Compound & Symmetry & System & Method & Remark & Result & measured \\
\hline
trippkeite CuAs2O4 & - & - & revPBE+D3 & - & highest Γ-point phonon frequency including LO-TO splitting 742 cm⁻¹ & - \\
Ni3(BO3)2 kotoite & - & - & r2SCAN meta-GGA & in its own antiferromagnetic order & magnetic moment per atom 0.00 μB/atom & - \\
ZrGeO4 & I41/a & - & B3LYP & - & lattice parameter along the a axis 4.900 angstrom; unit-cell edge length c 10.688 angstrom & a = 4.871, c = 10.57 Å (scheelite) \\
Ba6Al4(B6O13)(B6O14)(BO3)2 & No. 2 & - & rVV10 & - & lattice parameter along the a axis 7.073 angstrom; b-axis length 13.953 angstrom; unit-cell edge length c 14.838 angstrom; angle between the b and c axes 86.38 °; lattice parameter β 89.08 °; γ 83.34 ° & - \\
RbPSe6 & No. 29 & - & r²SCAN+D3 & - & atomic volume 28.9 Å³/atom & volume = 28.92 Å³/atom (293 K, diffraction) \\
LiN3 & No. 12 & - & MS2 & - & incompressibility 33 GPa & bulk modulus = 19.1 GPa (equation of state) \\
paraelectric RbH2PO4 & No. 122 & - & HSE06+D3 & - & lattice parameter along the a axis 7.487 angstrom; unit-cell edge length c 7.214 angstrom & a = 7.622, c = 7.315 Å (tetragonal (paraelectric, phase III), 298 K) \\
NdB6 & No. 221 & - & B3LYP & 4f levels left out & computed band gap Eg 0.00 eV & - \\
chalcanthite (CuSO4·5H2O) & - & - & LAK & - & atomic volume 8.5 Å³/atom & volume = 8.72 Å³/atom (diffraction) \\
PbBiO2Cl & Cmcm & - & HSE06 hybrid DFT & - & E_f -1.25 eV atom⁻¹ & - \\
baghdadite (Ca3ZrSi2O9) & - & - & DFT (PBE) & - & ε(0) 13.1 & static permittivity = 10.6 (ceramic, at microwave frequency) \\
YAu2 & I4/mmm & - & vdW-DF-cx & - & lattice parameter along the a axis 3.688 angstrom; unit-cell edge length c 8.962 angstrom & a = 3.691, c = 8.959 Å (MoSi2 type) \\
beta-CdTeO3 & No. 62 & - & BEEF-vdW & - & computed Eg (direct) 2.71 eV & - \\
B20 RuGe & P213 & - & r²SCANh & - & computed Eg (direct) 0.69 eV & band gap = 0.15 eV (B20 cubic, ceramic, electrical resistivity) \\
chalcopyrite CuAlSe2 & - & structure relaxed at the r²SCAN level & CAM-B3LYP & - & computed band gap Eg 4.98 eV & band gap = 2.67 eV (direct) \\
Na2CdGe2S6 & No. 9 & - & rev-vdW-DF2 & - & computed band gap Eg 2.12 eV & - \\
LaSbS2Br2 & No. 14 & - & vdW-DF2 & - & computed Eg (direct) 2.02 eV & - \\
D022 VNi3 & I4/mmm & - & optB88-vdW & - & E_f -0.26 eV atom⁻¹ & - \\
defect chalcopyrite HgGa2Se4 & - & - & PBE+D3 & - & atomic volume 25.5 Å³/atom & - \\
B20 PdGa & - & - & r²SCAN+D4 & - & sound velocity, longitudinal 4.83 km s⁻¹; transverse speed of sound 2.42 km s⁻¹; θD 331 K & - \\
PrNi5 & No. 191 & - & BLYP & - & E_f -0.32 eV atom⁻¹ & formation enthalpy = -160.6 kJ/mol (CaCu5 type) \\
cubic Hf3N4 & - & - & r²SCAN0 & - & G_iso 127 GPa; isotropic modulus of elasticity E 320 GPa; ν_iso 0.266; C11 426 GPa; C12 129 GPa; C13 129 GPa & - \\
NdScO3 & No. 62 & structure relaxed at the r²SCAN level & CAM-B3LYP & 4f levels left out & computed band gap Eg 9.37 eV & NdScO3 (Pnma): band gap = 5.52 eV (film, ellipsometry) \\
monoclinic NiP2 & C2/c & on the r2SCAN structure & r²SCANh & - & computed band gap Eg 1.12 eV & optical gap = 0.73 eV (298 K) \\
Ca2MgSi2O7 & P-421m & - & r²SCAN0 & - & ε(0) 10.1 & static permittivity = 7.97 (along c, two-terminal capacitance at 1 MHz) \\
chalcopyrite AgFeSe2 & No. 122 & structure relaxed at the r²SCAN level & r²SCANh & - & computed band gap Eg 1.52 eV & band gap = 0.23 eV (chalcopyrite) \\
Ba2CuTeO6 & No. 12 & - & vdW-DF2 & it relaxed far from the starting structure & lattice parameter along the a axis 10.975 angstrom; b-axis length 5.826 angstrom; unit-cell edge length c 10.379 angstrom; lattice parameter β 105.15 ° & - \\
Cu2CdSiS4 & No. 31 & - & HSE06+D3 & - & lattice parameter along the a axis 7.538 angstrom; b-axis length 6.392 angstrom; unit-cell edge length c 6.192 angstrom & a = 7.6, b = 6.48, c = 6.25 Å (diffraction, on the paper's own axes) \\
cubic perovskite RbCoF3 & - & - & DFT (PBE) & the highest of several & LO phonon frequency at Γ 412 cm⁻¹ & - \\
Os & No. 194 & - & RPBE & - & atomic volume 14.4 Å³/atom & volume = 13.99 Å³/atom (diffraction) \\
Heusler Pd2ZrAl & No. 225 & - & AM05 & - & atomic volume 16.2 Å³/atom & - \\
orthorhombic IrSi & - & - & BEEF-vdW & - & magnetic moment per atom 0.00 μB/atom & - \\